MnZn5O6 (P3m1), Ga_Zn center (site 4 of 5), Ga doping level: 20% by DFT-PBE -> lattice parameter along the a axis 3.325 Å, c lattice constant 16.09 Å, mean distance between the dopant and its 4 nearest neighbours 1.987 Å, change in cell volume per atom 2.391 %
BiSbSeTe2 (C2/m), sheet, 1 layer by PBE+D4 -> electron affinity (EA) 4.37 eV
PdBr2 (R-3m), two-dimensional crystal, 2L by DFT-r2SCAN -> DOS near EF (about ±0.2 eV) 1.902 states/eV per atom
2H delafossite CuInO2 by PBE0 (remark: doubtful: the step to a band edge, which was taken from another method's bands, may not hold here) -> calculated largest spacing between adjacent energy levels near the Fermi level 2.302 eV, calculated energy gap between occupied and unoccupied states 2.302 eV
InGaO3 II(10-10), 5.8 Å thin film by DFT-PBEsol -> surface energy σ 0.90 J/m²
B2 CoFe(1 1 0), 7.9 Å thin film by DFT-PBEsol -> mean nearest-neighbor separation 2.379 Å, distance between the top and bottom atomic planes of the slab 5.989 Å, min. internuclear distance 2.332 Å
Ge2SSe3 (P3m1), P_Se center (site 1 of 3), substitution level 1/12 by PBE+D3 -> substitutional energy 1.26 eV
MoSiC2(11-20) (P3m1), 7.7 Å thin film by DFT (LDA) -> work function 4.87 eV
rutile GeO2, at a (001) biaxial strain of -1.6% by DFT-PBEsol -> calculated largest spacing between adjacent energy levels near the Fermi level 1.748 eV, calculated energy gap between occupied and unoccupied states 1.748 eV [lab value: unstrained GeO2 (rutile, P42/mnm): band gap = 4.68 eV (10 K, optical absorption)]
HfSiZrTiO8 (Pmm2) by MACE-MPA-0 (machine-learned potential) -> enthalpy of formation -3.19 eV per atom
InGaSe2 (P-6m2), Pb_In center, substitution level 1/8 by optB88-vdW (remark: doubtful: the moment doesn't fit the electron count, so bands are partly filled on this k-mesh) -> calculated energy gap between occupied and unoccupied states 0.000 eV
Rh2CoNiTi4 (P4/mmm) by DFT-PBEsol -> crystallographic density Dx 7.778 g/cm3, mean nearest-neighbor separation 2.609 Å, lattice parameter along the a axis 6.090 Å, c lattice constant 2.964 Å, average bond length from Ti to its 8 closest atoms 2.614 Å
Sn2GeSeTe2 (P3m1), As_Te center (6-fold site), substitution level 1/8 by DFT (LDA) -> substitutional energy 0.46 eV
Ti3WAl8 (Amm2) by DFT-PBEsol -> lattice parameter along the a axis 7.883 Å, b-axis lattice constant 3.885 Å, c lattice constant 12.02 Å
CdSnO3 (R32), neutral Va_O center (4-fold site), 30-atom supercell, referenced to the pure elements by DFT-r2SCAN -> ΔEf 3.85 eV
Y2ScInGa2N6 (Cm) by DFT-PBEsol -> atomic volume 12.1 Å3/atom